Simulation summary

compound & space group & system & theory & remark & heat of formation [eV per atom] & experimental value \\
\hline
orthorhombic Ni$_{2}$Pt$_{4}$Ge$_{3}$ & Amm2, orthorhombic & - & PBE & - & -0.31 & - \\
hexagonal ScCu$_{2}$N$_{2}$Cl & P-6m2, hexagonal & - & PBEsol & - & -0.37 & - \\
monoclinic Na$_{2}$AlInSi$_{4}$O$_{12}$ & C2, monoclinic & - & PBE+D3 & doubtful: it includes the strain energy of another functional's geometry & -2.66 & - \\
RbKTc2O8 & I-4 & - & WC & doubtful: it includes the strain energy of another functional's geometry & -1.73 & - \\
rhombohedral CoNi & R-3m, rhombohedral & - & WC & doubtful: it includes the strain energy of another functional's geometry & 0.01 & - \\
orthorhombic SnSi$_{2}$Ge$_{3}$ & Imm2, orthorhombic & - & PET-MAD-S 1.6 (machine-learned potential) & - & 0.04 & - \\
GaSb & Pa-3 & - & PBE & - & -0.07 & GaSb (F-43m): formation enthalpy = -41.9 kJ/mol, or -0.217 eV per atom \\
Hf3TiS8 & - & sheet & SCAN & doubtful: it includes the strain energy of another functional's geometry & -1.70 & - \\